When a (0001) surface slab of NiPt₂ (about 13 Å thick ({111} on the underlying cubic axes), with Pd for the outermost Pt) is calculated with DFT (LDA), the WF is 5.45 eV.

We ran DFT-PBEsol on 1H-AlCaSi (remark: doubtful: it includes the strain energy of another functional's geometry) and found that its formation energy from the elements is -0.40 eV atom⁻¹.

We ran rev-vdW-DF2 on a two-dimensional structure of MoTe₄W [Pmmn] (1 layer) and found that its IP is 5.00 eV.

When a two-dimensional structure of Ga₅InSe₆ [Cm] (1 layer) is calculated with HSE06@PBE (remark: doubtful), the electron affinity χ is 3.52 eV.

When a two-dimensional structure of GaInSe₂ is calculated with r2SCAN+D4, the average in-plane Young's modulus of the sheet is 64.02 N/m.

When a N dopant on an O site (site 1 of 3) in CO₆Si₂ [C2] (16.7% N) is calculated with DFT (LDA), the total spin magnetic moment of the cell is 1 μ_B and the highest spin moment of any atom is 0.519 μ_B.

We ran HSE06@PBE on a (112̄0)-oriented wurtzite AlAs surface [P6₃mc] (6.0 Å film) and found that its calculated lowest direct bandgap is 2.012 eV. Measurements on bulk AlAs (F-43m) find a smallest direct gap of 3.13 eV.

When KNa₅Sb₂ [P3m1] is calculated with DFT (r2SCAN), the volume per atom is 31.3 Å3/atom.

When cubic F₃Sc is calculated with DFT (LDA) (remark: doubtful), the average electron effective mass is 1.48 m_0.

When a (112̄0)-oriented AsB₂Sb surface [R3m] (3.5 Å film) is calculated with DFT (LDA), the E_surf is 1.18 J m-2.

When a (110) surface slab of Na₂Te (about 8 Å thick, with Li for the outermost Na) is calculated with DFT-PBE, the IP is 4.99 eV.

We ran LAK on a two-dimensional structure of As₂Se₃ and found that its electron affinity χ is 3.65 eV.

When the (100) surface of HfW [Cmmm] (10.0 Å film) is calculated with MACE-MPA-0 (machine-learned potential), the E_surf is 2.09 J m-2.

We ran DFT-PBE on LuSc5Ta2O14 [C2] (remark: doubtful: it includes the strain energy of another functional's geometry) and found that its formation energy from the elements is -3.27 eV atom⁻¹.

We ran DFT-PBE on a (112̄0)-oriented CdSe₂Zn surface [P3m1] (8.4 Å film) and found that its E_surf is 0.20 J m-2.

We ran DFT-PBEsol on a (110)-oriented bcc Fe surface [Im3̄m] (7.9 Å film) and found that its WF is 4.95 eV. Measurements on the (110) surface of Fe (Im-3m) find a work function of 5.12 eV ((110) face).

We ran HSE06@PBE on a (110)-oriented zinc blende AlP surface [F4̄3m] (15.5 Å film) and found that its electron affinity χ is 4.27 eV.

We ran DFT-PBEsol on Bi substituting for Ta (3-fold site) in TaTiN2 [P-6] (16.7% Bi) and found that its electronic DOS in a window of about ±0.4 eV centered on the Fermi energy is 0.402 states/eV per atom.

We ran DFT-PBE on the neutral S vacancy (site 2 of 2) in Mg₂SSe [R3m] (32-atom cell, from the pure elements) and found that its defect formation enthalpy ΔH_f is 4.37 eV.

When a neutral Te-on-Zn antisite in Cd3ZnTe2Se2 [Cmm2] (32-atom cell, from the pure elements) is calculated with DFT-PBE, the defect formation enthalpy ΔH_f is 2.69 eV.

When a (100)-oriented AgBaNiP₂ surface [I4̄m2] (4.1 Å film) is calculated with DFT (LDA), the WF is 4.60 eV.

When the neutral P vacancy in AlInPSb [R3m] (28-atom cell) is calculated with B3LYP (remark: doubtful), the total spin magnetic moment of the cell is 1 μ_B.

When SSeSn₂ [P4/mmm] is calculated with PET-MAD-S 1.6 (machine-learned potential), the maximum zone-centre phonon frequency ω_max of the modelled cell is 96.12 cm-1.

We ran DFT (r2SCAN) on a (100)-oriented α-Co₂Si surface (7.2 Å film) and found that its electronic DOS in a window of about ±0.2 eV centered on the Fermi energy is 0.736 states/eV per atom, its spin polarization ratio near the Fermi energy is -41.94 % and its highest spin moment of any atom is 1.916 μ_B.